Simulation summary

formula & space group & case & functional & theoretical lowest direct band-gap energy E$_{dir}$ [eV] & experiment \\
\hline
ordered InP$_{0.2}$As$_{0.8}$ & Imm2, orthorhombic & (100) surface plane, 8.5 Å film & DFT-HSE06 & 1.563 & - \\
Ac$_{2}$SrS$_{2}$H$_{4}$ & I4/mmm, tetragonal & (100) surface plane, 6.2 Å film & HSEsol & 1.446 & - \\
RaCa2As2 & P-3m1 & (11-20) surface, 4.9 Å film & DFT-HSE06 & 1.674 & - \\
ScSbS$_{3}$ & P2$_{1}$/m, monoclinic & - & HSE06+D3(BJ) & 1.688 & - \\
strontium peroxide & Cmcm, orthorhombic & (100) surface plane, 5.2 Å film & DFT-HSE06 & 3.897 & - \\
SnPb$_{4}$Se$_{4}$Te & Cm, monoclinic & (010) surface plane, 6.5 Å film & DFT-HSE06 & 1.090 & bulk SnPb4Se4Te (alloy, Fm-3m): band gap 0.14 eV (300 K, handbook value) \\
CeBaN$_{2}$ & P6$_{3}$/mmc, hexagonal & (11$\bar{2}$0) surface plane, 3.6 Å film & DFT-HSE06 & 1.241 & - \\
MoWSSe$_{3}$ & P2$_{1}$/m, monoclinic & sheet, 2 layers & DFT-HSE06 & 2.008 & - \\